DFT results

ZnSn2CuO4 (space group P4mm) by DFT (PBE) → ρ 5.432 g/cc, mean NN distance 2.094 Å, lattice constant a 3.869 Å, c-axis length 8.789 Å, average nearest-neighbor distance at the 2-coordinate Cu site 2.041 Å
SnHgSeTe (space group Pmm2), uniaxially strained by -3% along [001] by DFT (PBEsol) → density of states within about 0.2 eV of the Fermi energy 0.225 states/eV per atom, ⟨v_F⟩ 7.133 10⁵ m/s, total energy per atom referenced to zero strain 2.688 meV atom⁻¹, σ_uniaxial (tensile > 0) -1.106 GPa
NiCuAl (space group P3m1), ε_biax = +3.6% in the (10-10) plane, all other strains zero by DFT (PBE) → theoretical energy gap 0.00 eV
hexagonal close-packed Ru, (0001) in-plane biaxial strain of +0.75% by rSCAN → density of states within about 0.2 eV of the Fermi energy 0.763 states/eV per atom, ⟨v_F⟩ 7.025 10⁵ m/s
Ag2SiO3 (space group Pmmn) by DFT (PBEsol) (remark: without LO-TO splitting) → ω_max(Γ) 1049 cm⁻¹
GaAlO3 (space group R3c) by WC → hole effective mass (harmonic mean over directions) 1.504 m₀
cubic LaAlO3 (space group Pm-3m), -0.8% biaxial strain in the (001) plane by r²SCAN+D4 → theoretical energy gap 3.86 eV [experiment: unstrained LaAlO3 (amorphous): band gap 5.6 eV]
rhombohedral Al4C3 (space group R-3m), +3% biaxial strain in the (11-20) plane by DFT (PBE) → total energy per atom referenced to zero strain 21.76 meV atom⁻¹, mean in-plane stress σ_∥ (positive = tensile) 9.602 GPa
Cr3PO7 (space group R3m) by PBE+U → average volume per atom 12.1 A^3/atom
ZnGa4 (space group Ccce) by DFT (PBEsol) → E_f 0.03 eV/atom
ordered AlAs0.5Sb0.5 (space group F-43m), ε_biax = -1.5% in the (001) plane, all other strains zero by DFT (PBE) → m_e* 0.12 m₀
BiAsS3, two-dimensional structure, in the unit cell of BiSbS3 by DFT-LDA → ionization potential 6.38 eV
NbWCN (space group Pmm2), (010) in-plane biaxial strain of -4.5% by r2SCAN meta-GGA (remark: without LO-TO splitting) → ω_max(Γ) 734 cm⁻¹
BiTeCl (space group P63mc) by DFT-LDA → theoretical lowest direct bandgap 1.080 eV [experiment: band gap 0.7 eV (polar hexagonal layered, optical spectroscopy)]
AgInPCl (space group P3m1) by LAK → hole effective mass (harmonic mean over directions) 0.297 m₀
MgTiO3 (space group P4mm) by HSE06 hybrid DFT → theoretical energy gap 4.65 eV [experiment: MgTiO3 (geikielite, R-3): band gap 3.7 eV]
SiC2 (space group P-3m1), (0001) in-plane biaxial strain of -0.5% by PET-OMAD-S (machine-learned potential) (remark: without LO-TO splitting) → ω_max(Γ) 1150 cm⁻¹
LaYO3 (space group P3m1) by LDA (VWN) → theoretical lowest direct bandgap 4.293 eV
HfSnO4 (space group Pmma), (100) in-plane biaxial strain of -3% by r2SCAN meta-GGA → lattice constant a 4.083 Å, b 6.263 Å, c-axis length 9.164 Å, ρ 5.119 g/cc, mean NN distance 1.937 Å, minimum first-shell distance around Sn 1.888 Å
SnCu (space group P4/mmm) by PET-OMAD-S (machine-learned potential) → elastic modulus C11 90.46 GPa, elastic modulus C12 75.03 GPa, elastic modulus C13 78.89 GPa, elastic modulus C33 91.43 GPa, elastic modulus C44 0.33 GPa
In7GaAs6Sb2 (space group Pm) by PBE+D3(BJ) (remark: doubtful: it includes the strain energy of another functional's geometry) → E_f -0.15 eV/atom
Ga2AlP2As (space group P3m1), +2% strain along [1-100], no Poisson relaxation by MACE-MPA-0 (machine-learned potential) → total energy per atom referenced to zero strain 3.776 meV atom⁻¹, σ_uniaxial (tensile > 0) 2.762 GPa
LiSbO2 (space group P4mm), uniaxially strained by -0.8% along [110] by rev-vdW-DF2 (remark: without LO-TO splitting) → ω_max(Γ) 535 cm⁻¹
HfMoTi2O8 (space group C2/m) by MACE-MPA-0 (machine-learned potential) → isotropic shear modulus μ (Hill approximation) 85.14 GPa, VRH Young's modulus 224.9 GPa, ν_H 0.321, polycrystalline longitudinal sound velocity 7.377 km s⁻¹, polycrystalline transverse sound velocity 3.788 km s⁻¹, Θ_D (elastic) 557.7 K